First-principles data

Q: What does DFT (r2SCAN) give for AsErOZn [P4/nmm]?
A: The calculated density is 7.99 g/cc and the energy relative to competing phases is -15 meV atom⁻¹.

Q: What does a hybrid's calculation of manganese's light (HSE06 ΔSCF on r2SCAN+U's structure, scaled to measurement) give for novgorodovaite (Ca2(C2O4)Cl2·2H2O)?
A: The emission energy E_em of Mn²⁺ is 2.251 eV.

Q: What does r2SCAN+rVV10 give for ordered Mg0.4Hg0.4Cd0.2Se [I-4m2]?
A: The mean atomic volume is 28 Å^3/atom.

When PbSe (Fm-3m) is measured, the bulk modulus is 47.9 GPa (rock salt, 298 K, high-pressure neutron powder diffraction).
Task: estimate the r2SCAN+rVV10 result for rock-salt PbSe [Fm-3m].
Answer: bulk modulus 54 GPa

Q: What does DFT (r2SCAN) give for B2FeRhRu4Ti2 [P2/m]?
A: The bulk modulus is 259 GPa.

Q: What does r2SCAN+rVV10 give for Ag2CdSnTe4 [I-4]?
A: The magnetic moment per atom is 0.0 μB per atom.

Task: estimate the RPBE result for the (0 1 0) surface plane of AsGaY2 [Cmcm].
Answer: E_ad of O using RPBE -1.62 eV, RPBE E_ad(CO) -1.08 eV and RPBE ΔΔE_ads (O − CO) -0.53 eV

Task: estimate the DFT (r2SCAN) result for the (0 2 1) surface plane of AgB16Co15 [Cm] (no spin).
Answer: surface energy 2.0 J m⁻²

Q: What does hybrid DFT (HSE06) give for HgCd4S5 [R3m]?
A: The theoretical bandgap is 1.5 eV.

Task: estimate the r2SCAN+U+rVV10 result for BiNi2SbO6 [P-1].
Answer: bulk modulus 144 GPa

Task: estimate the DFT (r2SCAN) result for the (001) surface of ErNiO3 [Pnma] (slab: large).
Answer: ΔE_H* (r2SCAN) -2.756 eV

Task: estimate the RPBE result for Pd4Ag7Au [P1] (slab: large) (remark: relaxed again to a volume 9% larger than its try's).
Answer: RPBE E_ad(OH) 0.84 eV, RPBE E_ad(OOH) 4.11 eV and E_ads(OH) − E_ads(OOH) (RPBE) -3.276 eV